Li3CeS3 in R-3 was studied in DFT-r2SCAN, where its formation energy equals -1.8 eV per atom.
Gd3N2S in P-3m1 was studied in DFT-r2SCAN, where its field gradient Vzz (N) equals 0.30 ×10²¹ V/m², its field gradient's asymmetry (N) equals 0.00, its quadrupole coupling size (N) equals 0.147 MHz, its highest NQR line (N) equals 0.110 MHz, its field gradient Vzz (S) equals 1.77 ×10²¹ V/m² and its field gradient's asymmetry (S) equals 0.00.
CaPt4B in P6/mmm was studied in DFT-r2SCAN, where its width of hyperbolic range equals 0.00 eV and its mean interband ε2 from 800 to 2500 nm equals 38.
Within r²SCAN+U, Rb2WCl2F4 in C2/m is found to have a nearest neighbours (W–F) of 1.95 Å, a nearest neighbours (W–Cl) of 2.45 Å and a nearest neighbours (Rb–F) of 2.92 Å.
K3AgTe4 in Immm was studied in r²SCAN+rVV10, where its mean Bader basin volume (K) equals 23.9 Å³, its mean Bader basin volume (Ag) equals 27.5 Å³ and its mean Bader basin volume (Te) equals 50.4 Å³.
K2CmCl5 in Pnma was studied in r²SCAN+rVV10, where its mean Bader charge (K) equals 0.86 e, its mean Bader charge (Cm) equals 2.06 e and its mean Bader charge (Cl) equals -0.76 e.
Within DFT-r2SCAN, ScZrZn2Ga2 in P-3m1 is found to have a formation energy of -0.6 eV per atom.
Within DFT-HSE06, 2H-chromium diselenide is found to have a calculated least direct gap of 0.67 eV. In experiments on CrSe2 (1H (trigonal prismatic) monolayer, P63/mmc), the band gap is 0.75 eV (monolayer, film, nanostructure, scanning tunneling spectroscopy).
Within DFT-r2SCAN, Ti2NbAs2 in P4/mbm is found to have a bulk modulus of 153 GPa.
ReGe2 in C2/m was studied in DFT-r2SCAN, where its electrons per atom (filled shells, Re 5d) equals 6.1, its band centre from the Fermi level (filled shells, Re 5d) equals -2.57 eV, its electrons per atom (filled shells, Ge 4s) equals 1.4, its band centre from the Fermi level (filled shells, Ge 4s) equals -8.52 eV, its electrons per atom (filled shells, Ge 4p) equals 2.6 and its band centre from the Fermi level (filled shells, Ge 4p) equals -3.65 eV.
Ca3Zn2Ge4 in C2/m was studied in DFT-r2SCAN (remark: metallic, and in good metals electrons carry most of the heat), where its bulk over shear modulus equals 1.46, its longitudinal sound speed equals 4.90 km/s, its transverse sound speed equals 2.93 km/s, its mean sound speed equals 3.25 km/s, its Debye temperature equals 349 K and its minimum lattice thermal conductivity equals 0.78 W/(m K).
CsMnUTe3 in Cmcm was studied in DFT-HSE06, where its calculated least direct gap equals 0.83 eV.